First-principles data

According to HSE06 hybrid DFT, Sn substituting for Ga (site 2 of 2) in Ga3AlP2Sb2 (Cmm2) (1 in 12) has a calculated widest gap near the Fermi level of 0.734 eV and a calculated gap between filled and empty levels of 0.000 eV.
At the r²SCAN+D3(BJ)-ATM level, a neutral vacant yttrium site (site 3 of 3) in rhombohedral ordered Y₃Sc₀.₅Ga₀.₅N₄ (R-3m) (48 atoms per supercell) (remark: doubtful: the moment doesn't fit the electron count, so bands are partly filled on this k-mesh) shows a calculated widest gap near the Fermi level of 1.074 eV and a calculated gap between filled and empty levels of 0.000 eV.
According to BEEF-vdW, a neutral Te interstitial in Cd5Se4Te (I-4) (30-atom cell) has a calculated widest gap near the Fermi level of 0.369 eV and a calculated gap between filled and empty levels of 0.369 eV. Experiment gives CdSe0.8Te0.2 (alloy, P63mc) a band gap of 1.56 eV (film, optical absorption).
According to r²SCAN+D3(BJ)-ATM, a neutral vacant magnesium site (site 1 of 2) in monoclinic Zn₄CdMg₂O₇ (Cm) (28 atoms per supercell) (remark: doubtful: the cell, or its vacuum, may be too small for this result) has a calculated widest gap near the Fermi level of 1.046 eV.